At the OFR2 level, MnNi6Zn in #187 ([1-100] axis strained by -3.6%, remaining dimensions unchanged) shows a density of states within about 0.2 eV of the Fermi energy of 0.854 states/eV per atom, an electron spin polarization in an energy window around E_F of -42.01 % and a maximum site-projected spin moment of 3.283 Bohr magnetons.
According to PET-OMat-S (machine-learned potential), Ti2VAu in #123 has a K_0 of 134 GPa.
At the hybrid DFT (HSE06) level, ordered Ba0.5Sr0.5Cd in #160 shows a formation enthalpy of -0.24 eV per atom.
At the DFT-PBEsol level, Na3SbO4 in #217 shows a formation enthalpy of -1.52 eV per atom. Measurements on Na3SbO4 (phase not stated) find a formation enthalpy of -352 kcal/mol, or -1.91 eV/atom (298 K).
At the DFT (r2SCAN) level, IrNiCu3Al5 in #8 shows a minimum distance from Al to its nearest neighbors of 2.428 Å and a largest Al–ligand distance in the first coordination shell of 2.960 Å.
At the HSEsol level, Mg5Sn3 in #123 shows a cell volume per atom of 23.1 Å³/atom.
According to DFT (r2SCAN), Co4AgTi5 in #123 (remark: doubtful) has a formation enthalpy of -0.31 eV per atom.
According to DFT (LDA), AgScSeTe in R3m has a cell volume per atom of 23.6 Å³/atom.
According to vdW-DF2, PdCo2PtGe2 in #38 (external pressure of 4.5 GPa) has a net magnetic moment μ of 0.00 μB per atom.
At the DFT-PBEsol level, Ni3Fe in #139 (in the Ni3Al lattice) shows a K_0 of 191 GPa.
According to DFT (r2SCAN), ordered GeS0.75Te0.25 in #38 (remark: doubtful: the gap is so narrow that the bands may be inverted) has a conduction-band effective mass of 0.19 m_e.
At the hybrid DFT (HSE06) level, Li4FeAs2 in Immm shows a net magnetic moment μ of 0.43 μB per atom.
According to DFT (r2SCAN), Fe5Ge7 in #107 (remark: doubtful) has a calculated electronic band gap of 0.00 eV.
At the SevenNet-0 (machine-learned potential) level, CsLaSn2O6 in #123 (uniaxial [001] strain of -1.5%) shows an E_strained − E_unstrained of 2.164 meV atom⁻¹ and a uniaxial tensile stress (negative in compression) of -3.283 GPa.
At the HSEsol level, AgAuNiSn in #156 (external pressure of 2.5 GPa) shows a cell volume per atom of 16.6 Å³/atom.
According to DFT-PBEsol, Sr4CuAuBi2 in P4/mmm has a cell volume per atom of 30.2 Å³/atom.
According to hybrid DFT (HSE06), NbSn2 in P6422 has a calculated electronic band gap of 0.00 eV. Experiment gives NbSn2 (Fddd) a band gap of 0 eV (a metal, no gap).
According to DFT-PBEsol, Ni5Si in #59 (spin polarisation off) has a density of states within about 0.4 eV of the Fermi energy of 1.251 states/eV per atom and a total energy relative to the FM-initialised calculation of 0.10 meV per Ni atom.
At the DFT-PBEsol level, PtAgF6 in R-3 (at 4 GPa) shows a density of states within about 0.2 eV of the Fermi energy of 0.913 states/eV per atom.
At the WC level, ordered Ba0.25Ca0.75S in #65 (in the SrCa3S4 lattice) shows a calculated minimum vertical band gap of 1.967 eV.
At the hybrid DFT (HSE06) level, RbInBiH in P3m1 shows a calculated electronic band gap of 0.51 eV.
At the hybrid DFT (HSE06) level, NbGa2O4 in #74 shows a calculated electronic band gap of 0.00 eV.
At the DFT (r2SCAN) level, RbAlS2 in #71 shows a formation enthalpy of -1.51 eV per atom.
At the rVV10 level, C8H20Cu2I2N4S4 in #2 (external pressure of 2 GPa) (remark: doubtful) shows a conduction-band effective mass of 4.63 m_e.
At the DFT (LDA) level, CsTlCu2Br4 in I222 (remark: doubtful: it includes the strain energy of another functional's geometry) shows a formation enthalpy of -0.92 eV per atom.
According to PET-OMat-S+D3(BJ) (machine-learned potential), BaSr2Mg3O6 in C2 (+1.5% shear strain between [100] and [010]) has an E_strained − E_unstrained of 0.417 meV atom⁻¹ and a shear stress of 0.584 GPa.
According to r2SCAN+D3(BJ)-ATM, NbWPtCu in Pmm2 (at 16 GPa) has a cell volume per atom of 14.1 Å³/atom.
According to DFT (r2SCAN), Ba6Se4S in #12 ((100)-plane biaxial strain: +1%) has a cell volume per atom of 39.7 Å³/atom.
According to rev-vdW-DF2, W2Re3S6Se4 in #8 has a cell volume per atom of 18.9 Å³/atom.
According to DFT (r2SCAN), SrGa2 in #191 (uniaxial [1-100] strain of +4.5%) has a cell volume per atom of 26.4 Å³/atom.
At the GFN1-xTB (tight binding) level, β-W ([111] axis strained by +2%, remaining dimensions unchanged) shows an E_strained − E_unstrained of 6.685 meV atom⁻¹ and a uniaxial tensile stress (negative in compression) of 5.792 GPa.
According to r2SCAN0, Li3AsS3Te in #160 has a calculated minimum vertical band gap of 3.284 eV.